We ran LDA on Al₅CuIrMo (P3m1, No. 156) (remark: doubtful: it includes the strain energy of another functional's geometry) and found that its ΔE_f is -0.34 eV/atom.
When GaFe₆Ge (P4/mmm, No. 123) is calculated with r2SCAN+SOC, the total magnetic moment per atom is 1.80 Bohr magnetons per atom.
We ran rMS-RPBEl on Ga₃CuNd (I4mm, No. 107) and found that its calculated electronic band gap is 0.00 eV.
We ran r2SCAN+rVV10+SOC on MnN2Se2 (P-3m1) and found that its total magnetic moment per atom is 0.60 Bohr magnetons per atom.
When Mg₃Cd₂S₃Se₂ (Imm2, No. 44) ((010) plane strained biaxially by -0.8%) is calculated with GGA-PBEsol, the volume per atom is 24.5 Å³ per atom.
When YbKSe₂ (P6₃/mmc, No. 194) is calculated with r²SCAN, the volume per atom is 28.0 Å³ per atom. In experiments on YbKSe2 (R-3m), the volume is 27.68 Å³/atom (293 K, diffraction).
We ran r²SCAN on InRu₄Zr₅ (P4/mmm, No. 123) and found that its volume per atom is 18.3 Å³ per atom.
When Ga2BiO5 (C2/c) is calculated with MACE-MPA-0 (machine-learned potential) (remark: without LO-TO splitting), the ω_max(Γ) is 592 cm⁻¹.
When AgSrTeCl (P4/nmm, No. 129) is calculated with TPSS, the calculated minimum direct energy gap is 1.553 eV.
We ran vdW-DF3-opt2 on K₅H₄Br (R3̄m, No. 166) (remark: doubtful) and found that its direction-averaged hole mass m_h (harmonic mean) is 1.577 m0.
We ran LDA on Ga₂Zn₂YCa (P3̄m1, No. 164) (+2% biaxial strain in (0001), no Poisson relaxation) and found that its DOS within ~0.2 eV of E_F is 0.415 states/eV per atom.
We ran rVV10 on Bi₂Sr₃O₄Te₂ (R3̄m, No. 166) and found that its average electron effective mass is 0.48 m0.
When chalcopyrite CdGeAs₂ (under 2 GPa pressure) is calculated with PBEsol+D3, the volume per atom is 23.7 Å³ per atom.
When PH4Br (P4/nmm) is calculated with LDA, the direction-averaged hole mass m_h (harmonic mean) is 2.117 m0.
We ran r²SCAN on Ta₃Bi₄LiO₁₄ (C2/c, No. 15) and found that its direction-averaged hole mass m_h (harmonic mean) is 1.316 m0.
We ran GLLB-SC on cubic double perovskite NbAlSr₂O₆ (+3.6% [111] uniaxial strain, lateral dimensions fixed) (remark: doubtful: the result may have an error that comes from the set-up or the analysis) and found that its direction-averaged hole mass m_h (harmonic mean) is 1.402 m0.